Cs3PdAuO4 in P1
functional: r²SCAN+rVV10
E_f: -1.03 eV per atom

Ba₂SrWO₆ in C2/m
functional: DFT (PBEsol)
E_f: -2.83 eV per atom

B₄O₅F₂ in P1
functional: r²SCAN+rVV10
E_f: -2.66 eV per atom

SrPd₂Al₂ in I4/mmm
functional: DFT (r2SCAN)
E_f: -0.72 eV per atom

LiGdPb₃Bi₃ in R3̄m
functional: DFT (r2SCAN)
E_f: -0.26 eV per atom

Pb2CdCl6 in Pmc21
functional: r²SCAN+rVV10
E_f: -1.39 eV per atom

Li₂ZnIn₂S₅ in P1̄
functional: DFT (r2SCAN)
E_f: -0.99 eV per atom

CaAlSi in C2/m
functional: DFT (r2SCAN)
E_f: -0.40 eV per atom

CsBe2As2 in I4/mmm
functional: r²SCAN+rVV10
E_f: -0.42 eV per atom

Sr₃CrO₅ in Pmmm
functional: r²SCAN+U
E_f: -2.84 eV per atom

barite-type CaSO₄
functional: DFT (r2SCAN)
E_f: -2.35 eV per atom
experimental value: CaSO4 (Cmcm): formation enthalpy = -1434 kJ/mol (high-temperature oxide melt solution calorimetry)

As in Pmmn
functional: DFT (r2SCAN)
E_f: 0.02 eV per atom
experimental value: As (yellow): formation enthalpy = 14.6 kJ/mol (relative to grey arsenic)

(NH₄)₂CsCr(O₂)₄ in I4̄2m
functional: DFT (r2SCAN)
E_f: -0.72 eV per atom

TlAg₄CuSe₃ in P2
functional: DFT (r2SCAN)
E_f: -0.18 eV per atom

Sr₂Bi₂Sn₃I₁₀ in R3̄m
functional: r²SCAN+rVV10
E_f: -0.94 eV per atom

Ba₂LaInO₅ in Ima2
functional: DFT (r2SCAN)
E_f: -2.75 eV per atom

Mn3Ir2Au in P4/mmm
functional: DFT (r2SCAN)
E_f: -0.43 eV per atom

Rb3CoF6 in C2/m, no spin
functional: r²SCAN+U
E_f: -2.71 eV per atom

Ta₂NbBr₂Cl₅ in C2/m
functional: r²SCAN+rVV10
E_f: -1.36 eV per atom

Na₃TlSnSe₄ in P4̄3m
functional: DFT (r2SCAN)
E_f: -0.85 eV per atom

CoBO₃ in P6₃22, spin polarisation off
functional: r²SCAN+U
E_f: -1.78 eV per atom

GdV₂Ru₄Si₂ in P4/nmm
functional: DFT (r2SCAN)
E_f: -0.68 eV per atom

LiCuMnS2 in Fdd2
functional: DFT (r2SCAN)
E_f: -0.94 eV per atom

Cd₂SeS in Pmc2₁
functional: hybrid DFT (HSE06)
E_f: -0.76 eV per atom

TiVBr₂Cl₂ in P2/c
functional: r²SCAN+rVV10
E_f: -1.45 eV per atom

T′-phase Nd₂CuO₄
functional: DFT (r2SCAN)
E_f: -2.84 eV per atom

Pb2O3 in P63
functional: DFT (r2SCAN)
E_f: -0.93 eV per atom
experimental value: Pb2O3 (P21/c): formation enthalpy = -491.7 kJ/mol (298 K)

InSeI in P63mc
functional: r²SCAN+rVV10
E_f: -0.63 eV per atom

Li₂SrTiSe₄ in Fddd, spin polarisation off
functional: DFT (PBE)
E_f: -1.37 eV per atom

Na₂CuAlP₂ in Ibam
functional: r²SCAN+rVV10
E_f: -0.57 eV per atom

La₃Fe₂Ni₁₃ in Cmmm
functional: DFT (r2SCAN)
E_f: -0.21 eV per atom

PdSeS in Pca21
functional: r²SCAN+rVV10
E_f: -0.32 eV per atom